Formula & Symmetry & Case & Theory & Calculated band gap [eV] & experiment \\
\hline
tin selenide & I4/m & - & rVV10 & 0.73 & SnSe (orthorhombic distorted rock salt): band gap 0.9 eV (300 K, indirect) \\
Na2ThCl6 & P-31m & - & r²SCAN+D3(BJ) & 5.18 & - \\
zinc-blende GaSb & F-43m & -2% biaxial strain in the (001) plane & M06-SX & 1.10 & unstrained GaSb (zincblende, F-43m): band gap 0.81 eV (4 K) \\
Ga6AlAs7 & I-4m2 & - & HISS & 1.89 & - \\
Ag2 O8 Pb1 Se2 & R-3m & - & GGA-PBEsol & 1.80 & - \\
Pb3Sc4O9 & R-3 & - & HSE & 3.31 & - \\
Al1 As1 Ga1 In5 Sb6 & Cm & - & HSE & 0.40 & - \\
S2 Se2 V1 W1 & P3m1 & - & DFT-LDA & 0.00 & - \\
Mg1 Pd5 Se1 & P4/mmm & - & HSE & 0.00 & - \\
Ge2 Hf1 O8 Ti1 & I-4 & at 8 GPa & GGA-PBEsol & 2.76 & - \\
Ni1 Pd1 Si2 Zr1 & I-4m2 & - & HSE & 0.00 & - \\
Ni1 Pt1 Si1 & P4/nmm & - & PBEsol+DMFT & 0.00 & Ni1 Pt1 Si1 (P-62m): band gap 0 eV (metallic, no gap) \\
Cd1 K2 O2 & I4/mmm & - & DD-RSH-CAM & 4.77 & - \\
As1 Au1 O2 & P2$_{1}$/m & -1.6% biaxial strain in the (001) plane & HSE & 2.38 & - \\
At1 Bi1 S1 & P2$_{1}$/m & +4.5% uniaxial strain along [100], other dimensions held & BEEF-vdW & 1.52 & - \\
Al2 As1 Ga2 P3 & Pmm2 & - & HSE & 2.09 & - \\